Calculated properties

Q: What does DFT-HSE06 give for Ca2BiSbO7 (space group Imma)?
A: The cell volume per atom is 13 Å^3/atom.

Q: What does DFT-PBEsol give for KNa5P2 (space group P-6m2, hexagonal)?
A: The cell volume per atom is 25 Å^3/atom.

Task: estimate the DFT-r2SCAN result for IrSbTe (space group P213).
Answer: cell volume per atom 22 Å^3/atom

Q: What does DFT-PBEsol give for KCdBiCl6 (space group P312, trigonal)?
A: The cell volume per atom is 31 Å^3/atom.

Q: What does DFT-r2SCAN give for ScInCS (space group P2/m)?
A: The cell volume per atom is 16 Å^3/atom.

Task: estimate the DFT-PBEsol result for Np2Rh2In (space group P4/mbm, tetragonal).
Answer: cell volume per atom 20 Å^3/atom

Q: What does DFT-PBEsol give for Rb4SeTe (space group R-3m)?
A: The cell volume per atom is 46 Å^3/atom.

Task: estimate the MACE-MPA-0 (machine-learned potential) result for Ca2AgCu2 (space group C2/c).
Answer: cell volume per atom 22 Å^3/atom

Task: estimate the DFT-PBEsol result for Ca4LaY3Ir4Zn4 (space group C2).
Answer: cell volume per atom 23 Å^3/atom

Task: estimate the rev-vdW-DF2 result for V2Se (space group P4/nmm, tetragonal).
Answer: cell volume per atom 16 Å^3/atom

Task: estimate the DFT-HSE06 result for Mg7ZnSeTe7 (space group Pmm2, orthorhombic).
Answer: cell volume per atom 32 Å^3/atom

Q: What does DFT-PBEsol give for MgCdSSe (space group P4/mmm, tetragonal)?
A: The cell volume per atom is 20 Å^3/atom.

Task: estimate the PET-OMat-S (machine-learned potential) result for Hf4TaMo3Nb4 (space group I4mm, tetragonal).
Answer: cell volume per atom 19 Å^3/atom

Task: estimate the DFT-HSE06 result for Li3BrI2 (space group Imm2).
Answer: cell volume per atom 30 Å^3/atom

Q: What does DFT-PBEsol give for CrPt5 (space group Cmmm, orthorhombic)?
A: The cell volume per atom is 15 Å^3/atom.

Task: estimate the DFT-r2SCAN result for LaPtInGa2 (space group P4/nmm, tetragonal).
Answer: cell volume per atom 22 Å^3/atom

Q: What does PET-OMAD-S (machine-learned potential) give for Cu2Ga4S6IBr (space group P1, triclinic)?
A: The cell volume per atom is 21 Å^3/atom.

Task: estimate the DFT-PBEsol result for K3BiO4 (space group P-1, triclinic).
Answer: cell volume per atom 19 Å^3/atom
Measurements on it find a volume of 18.71 Å³/atom (diffraction).

Task: estimate the PET-OMAD-S (machine-learned potential) result for Sn2SiSeS3 (space group Cm, monoclinic).
Answer: cell volume per atom 26 Å^3/atom

Task: estimate the DFT-PBEsol result for caesium tribromide (space group R-3m, rhombohedral).
Answer: cell volume per atom 36 Å^3/atom

Q: What does DFT-PBEsol give for CaFePC (space group P4/nmm, tetragonal)?
A: The cell volume per atom is 14 Å^3/atom.

Q: What does r2SCAN+rVV10 give for Ti2MnSe4S2 (space group C2/m, monoclinic)?
A: The cell volume per atom is 21 Å^3/atom.

Task: estimate the DFT-PBEsol result for Hf12Co3Pt (space group Fm-3).
Answer: cell volume per atom 18 Å^3/atom

Q: What does PET-OMAD-S (machine-learned potential) give for TiNbRu2 (space group P4/mmm)?
A: The cell volume per atom is 15 Å^3/atom.